According to SevenNet-0 (machine-learned potential), CsTlTiCl5Br (Imm2) has a formation energy from the elements of -1.7 eV/atom.
According to DFT-PBEsol, GaZn2Y (Amm2) has a bulk modulus of 85 GPa.
According to PBEsol+D3, LaLiTe2 (R-3m) has a mean atomic volume of 30 Å^3/atom.
According to optB88-vdW, TiHf2S3Se2Te (Cm) has a density of states N(E) averaged over approximately EF ± 0.4 eV of 0.314 states/eV per atom.
At the HSEsol level, GaInS2 (Cm) (in the InGaSe2 lattice) shows a calculated band-gap energy of 2.0 eV.
According to PET-OMat-S (machine-learned potential), VWIrPt (Pmmm) has a GH of 150.5 GPa, a polycrystalline Young's modulus (Hill) of 383.9 GPa, a Hill-averaged Poisson ratio of 0.275, a longitudinal wave speed cL in a polycrystal of 5.253 km s⁻¹, a transverse acoustic velocity vT in polycrystalline form of 2.925 km s⁻¹ and a θD from elastic constants of 396.1 K.
At the DD-RSH-CAM level, CdSe (R3m) (in the CdS lattice) shows a calculated band-gap energy of 2.3 eV. In experiments on unstrained CdSe (hexagonal, P63mc), the band gap is 1.7 eV.
At the HSE03 level, Pb2GeSn (P3m1) (ε_biax = -2.4% in the (0001) plane) shows a calculated band-gap energy of 0.0 eV.
At the DFT-r2SCAN level, AuPtSc (I4mm) shows a density of states N(E) averaged over approximately EF ± 0.2 eV of 0.462 states/eV per atom, a Fermi velocity averaged over the Fermi surface of 5.056 10⁵ m/s, an intraband plasma frequency ωp (isotropic average) of 4.604 eV, a bare in-plane plasma frequency ωp,ab of 4.265 eV, a free-carrier plasma energy in the c direction of 5.217 eV and a mean ρ0 × λ over crystal directions of 13.62 10⁻¹⁶ Ω m².
According to DFT-HSE06, Mo3PdSe8 (R-3) has a mean atomic volume of 20 Å^3/atom.
According to DFT (LDA), Nb2SrBaO6 (Fm-3m) has a density of states N(E) averaged over approximately EF ± 0.2 eV of 0.225 states/eV per atom.
At the rVV10 level, InSeI (C2/m) shows a mean atomic volume of 35 Å^3/atom. When InSeI (I41/a) is measured, the volume is 36.45 Å³/atom (diffraction).
According to DD-r²SCANH, RbCsMgBrCl3 (I4mm) (+3% biaxial strain in the (001) plane, other dimensions held) has a calculated band-gap energy of 7.7 eV.
According to evGW0@PBEsol, GaAg2BS4 (I-4) has a calculated band-gap energy of 2.7 eV.
At the HISS level, Ni2VSi3 (P-4m2) shows a density of states N(E) averaged over approximately EF ± 0.2 eV of 0.354 states/eV per atom.
At the HISS level, CaF2 (Fm-3m) (-1% uniaxial strain along [110]) shows a calculated band-gap energy of 10.6 eV. Measurements on unstrained CaF2 (Fm-3m) find a band gap of 12.0 eV (298 K).